Computed values

According to DFT (PBEsol), Cd2MgZnO4 in #115 (superlattice with a 1 + 1 repeat) has a density of 5.688 g/cm³, a mean distance to the nearest neighbour of 2.033 Å, a lattice constant a of 3.368 Å, a lattice constant c of 9.742 Å, a mean distance from Zn to its 4 nearest neighbours of 1.982 Å and a mean distance from Mg to its 4 nearest neighbours of 1.986 Å.
At the rev-vdW-DF2 level, a sheet of WTe2 (two layers, turned 180°, Te over a hollow) shows an electron affinity of 3.86 eV.
At the DFT (PBE) level, CoNiGeSi in #6 (superlattice with a 1 + 1 repeat) shows a volume of 12.7 Å³ per atom.
According to DFT (PBE), La2MnCoSiGe in Pmm2 (1 + 1 superlattice) (remark: doubtful: it includes the strain energy of another functional's geometry) has a formation energy of -0.52 eV per atom.
At the LAK level, LaRhAs in I41md shows a density of states within about 0.4 eV of the Fermi level of 0.526 states/eV per atom.
According to RPBE, Ti4AlGaC2 in #164 (superlattice with a 2 + 2 repeat) (remark: doubtful: it includes the strain energy of another functional's geometry) has a formation energy of -0.74 eV per atom.
According to DFT (PBEsol), ZrTiGe2 in Pmma has a density of states within about 0.4 eV of the Fermi level of 0.555 states/eV per atom.
At the DFT (PBE) level, CoCuAl in P3m1 shows a formation energy of -0.03 eV per atom.
According to vdW-DF-cx, FeCoPd2B4 in #6 has a density of states within about 0.4 eV of the Fermi level of 0.324 states/eV per atom.
At the PBE+D3(BJ) level, a sheet of HfSe2 (two layers, parallel, Se over Se) shows a calculated smallest direct gap of 1.427 eV.
According to AM05, Zn2SeTe in P-4m2 has a hole mass (harmonic mean over directions) of 0.191 m_e.
According to DFT (PBE), Sc2TaNbO8 in #51 (superlattice with a 2 + 2 repeat) has a volume of 12.2 Å³ per atom.
According to PBE+D3(BJ), a 2D sheet of ScSbSeTe2 (bilayer, one layer rotated by 180°, Te directly above Se) (remark: doubtful) has a work function of 5.64 eV.
According to DFT-LDA, AlGaNP in #6 (superlattice with a 1 + 1 repeat) (remark: doubtful: it includes the strain energy of another functional's geometry) has a formation energy of -0.64 eV per atom.
According to AM05, V2TaTiC4 in #13 (superlattice with a 2 + 2 repeat) (remark: doubtful: the average over energy may be far from the value at the Fermi level itself, and can even change the other way) has a density of states within about 0.4 eV of the Fermi level of 0.426 states/eV per atom.
As measured, MoN (P63mc) has a volume of 10.01 Å³/atom (diffraction). According to DFT (PBE), MoN in P63/mmc has a volume of 10.1 Å³ per atom.
According to RPBE, Cs2V2I3Br3 in #187 (superlattice with a 1 + 1 repeat) (remark: doubtful) has a hole mass (harmonic mean over directions) of 3.129 m_e.
At the DFT-LDA level, a 2D sheet of VTeSe shows a density of states within about 0.2 eV of the Fermi level of 0.720 states/eV per atom, a spin polarisation near the Fermi level of 0.19 % and a largest spin moment on one atom of 0.644 μB.
At the LDA (VWN) level, a sheet of InGaSSe (two layers, parallel, Se over S) shows a calculated band gap of 1.15 eV.
According to revPBE, PdPt in #129 (superlattice with a 2 + 2 repeat) (remark: doubtful) has a density of states within about 0.4 eV of the Fermi level of 1.626 states/eV per atom.
According to optB86b-vdW, a 2D sheet of indium monotelluride (bilayer, parallel stacking, Te over Te) has an ionization energy of 5.35 eV.
According to HSEsol, HfZrSn2O8 in #21 has a calculated band gap of 4.81 eV.
At the DFT-LDA level, PdCoSi2 in #59 (remark: doubtful: it includes the strain energy of another functional's geometry) shows a formation energy of -0.49 eV per atom.
At the DFT-LDA level, a 2D sheet of WSSe (bilayer, 180° twist, S above a hollow site) (remark: doubtful) shows an electron affinity of 3.59 eV.
According to DFT (PBEsol), CuPt-ordered Ga2PAs has a density of 4.771 g/cm³, a mean distance to the nearest neighbour of 2.380 Å, a lattice constant a of 3.923 Å, a lattice constant c of 19.22 Å and a mean distance from Ga to its 4 nearest neighbours of 2.403 Å.
According to RPBE, a 2D sheet of Pt2STe (bilayer, one layer rotated by 180°, S directly above Pt) has a density of states within about 0.2 eV of the Fermi level of 0.543 states/eV per atom.
According to DFT (PBEsol), VNbCN in Pm has a formation energy of -0.75 eV per atom.
At the DFT-LDA level, zinc-blende SiGe (remark: doubtful: it includes the strain energy of another functional's geometry) shows a formation energy of 0.03 eV per atom.
According to Stillinger-Weber (force field), Zn2Cd2S2TeSe in #42 (superlattice with a 1 + 1 repeat) has a volume of 25.1 Å³ per atom.
According to DFT (PBEsol), RuPtNi2Ge4 in #6 has a lattice constant a of 5.370 Å, a lattice constant b of 3.545 Å, a lattice constant c of 6.073 Å, a density of 10.11 g/cm³, a mean distance to the nearest neighbour of 2.406 Å and a β of the conventional cell of 90.34 °.
According to DFT (PBEsol), Fe4MnPtPd2 in #47 (superlattice with a 2 + 2 repeat) (remark: doubtful) has a magnetic moment of 1.71 μB per atom.
At the DFT (PBE) level, CoNiTa4 in P4/nmm (2 + 2 superlattice) shows a density of states within about 0.4 eV of the Fermi level of 1.232 states/eV per atom.